Compound, Symmetry, System, experiment, Functional, Remark, Result
hexagonal Y5Sb3, #193, "Lu(Y) defect (15-fold site), substituted fraction x = 1/20", -, HSE, -, density of electronic states g(E) within roughly 0.4 eV on either side of the Fermi level 0.609 states/eV per atom
InSb3S6, P21/m, -, -, HISS+SOC, -, average electron effective mass 0.38 m0
monoclinic PdPt7Ge2Si6, #6, -, -, HSE, -, density of electronic states g(E) within roughly 0.4 eV on either side of the Fermi level 0.210 states/eV per atom
triclinic MoTa5Hf2C6, #1, "Mo(Hf)^{0} defect (site 2 of 2), 28-atom supercell, referenced to the pure elements", -, r²SCAN, -, formation energy E_f 2.0 eV
tetragonal In2ZnS4, #111, -, In2ZnS4 (R3m): volume 22.90 Å³/atom (diffraction), GGA-PBEsol, -, mean atomic volume 23 Å³ per atom
tetragonal AuPtSc, #107, -, -, r²SCAN, -, formation energy -1.0 eV/atom
monoclinic AlGa3PAs3, #7, "Be(Al) defect, substituted fraction x = 1/4", -, r²SCAN, -, substitutional energy 1.0 eV
TiRu4NiAl2, R-3m, "neutral Al vacancy, 32-atom cell, from the pure elements", -, HSE, doubtful: it includes the strain energy of another functional's geometry, formation energy E_f 5.9 eV
tetragonal CuSc3Mg2(110), #123, 4.6 Å thick, -, r²SCAN, -, mean NN distance 2.789 Å; film thickness t from the outermost nuclear positions 2.242 Å; shortest interatomic distance 2.564 Å
orthorhombic NiLa3(100), #62, 10.5 Å thick, -, PET-OMat-S (machine-learned potential), -, specific surface energy 0.8 J/m²
TiTaV2O6, R3, "neutral Ta-on-V antisite (site 1 of 2), 40-atom cell", -, r²SCAN+D3(BJ)-ATM, doubtful, density of electronic states g(E) within roughly 0.4 eV on either side of the Fermi level 0.288 states/eV per atom; electron spin polarization in an energy window around EF -33.57 %; net spin magnetic moment per cell 14.01 μ_B; maximum spin magnetic moment on a single atom 2.031 μ_B
Ba2La2SbAs, Cmcm, -, -, PET-OMat-S (machine-learned potential), -, polycrystalline transverse sound velocity 1.644 km/s; Debye temperature from elastic constants 164.2 K
Ga2TeSe, -, "Ga(Te)^{0} defect in a sheet, 32-atom supercell, referenced to the pure elements", -, HSE, -, formation energy E_f 2.6 eV
FeCo4Ni2, R3m, -, -, GGA-PBEsol, -, formation energy 0.0 eV/atom
rhombohedral AlCdAsSe, #160, "Sn(Al) defect, substituted fraction x = 1/7", -, r²SCAN, -, substitutional energy 2.0 eV
Ag2In2GeO6, C2/m, "(110) surface, 9.4 Å film", -, mBEEF, doubtful: it includes the strain energy of another functional's geometry, specific surface energy 1.0 J/m²
RuIr3, P63/mmc, "(0001) surface, 10.9 Å film", -, HSE, -, work function Φ 5.5 eV
rhombohedral Po2Bi2S, #166, "sheet, thickness 1 layer", -, r²SCAN+D3(BJ), -, formation energy -0.2 eV/atom
InGaAl4Sb2As4, Cm, -, -, PBEsol+D3, -, theoretical energy gap 0.4 eV
Cd3STe2, P3m1, "(11-20) surface, 6.6 Å film", -, GGA-PBEsol, -, electron affinity 3.9 eV
tetragonal GaIn3Zn4Ca2, #115, "Ca(In)^{0} defect (5-fold site), 30-atom supercell, referenced to the pure elements", -, PET-MAD-S 1.6 (machine-learned potential), -, formation energy E_f 0.6 eV
rhombohedral Al4NP3, #160, -, -, GGA-PBEsol, -, C13 56.89 GPa; C33 212.6 GPa; C44 40.55 GPa; νH 0.303; Vickers hardness HV from an empirical formula 6.664 GPa; longitudinal sound velocity vl (polycrystalline) 7.896 km/s
orthorhombic Sn2Rh6Ti3Ge, #71, -, -, PET-OMAD-S (machine-learned potential), -, polycrystalline transverse sound velocity 2.757 km/s; Debye temperature from elastic constants 374.8 K
orthorhombic Al2SrSe4, #66, "Hg(Al) defect, substituted fraction x = 1/16", -, PBEsol+D3(BJ), doubtful: it includes the strain energy of another functional's geometry, substitutional energy 2.9 eV